Simulation summary

When GaVRu2 in Fm-3m is calculated with PBE, the bulk modulus is 239 GPa. When TiLaF7 in Pmmn is calculated with r2SCAN+rVV10, the bulk modulus is 42 GPa. We ran r²SCAN on In3HgAu2Y3 in P-62m and found that its cell volume per atom is 23.4 Å3/atom. We ran r²SCAN on ordered RbCu2Te0.5S1.5 in P4/mmm and found that its E_form is -0.65 eV atom⁻¹. When MnCoAl2 in P4/mmm is calculated with r²SCAN, the ρ is 5.62 g/cc, the energy above the convex hull of competing phases is 19 meV/atom, the cohesive energy is 4.20 eV atom⁻¹ and the total density of states (TDOS) at E_F is 0.33 per eV per atom. We ran r²SCAN on Th2LaSiN5 in I4/mcm and found that its ρ is 9.05 g/cc, its energy above the convex hull of competing phases is -31 meV/atom and its cohesive energy is 6.67 eV atom⁻¹. When rosiaite-type SrSb2O6 is calculated with DD-r2SCANH with spin-orbit coupling, the theoretical band gap E_g is 6.52 eV. Measurements on SrSb2O6 (P-31m) find a band gap of 5.0 eV (powder, optical). We ran r2SCAN+D4 on LuO4N in Pcca and found that its E_form is -1.83 eV atom⁻¹.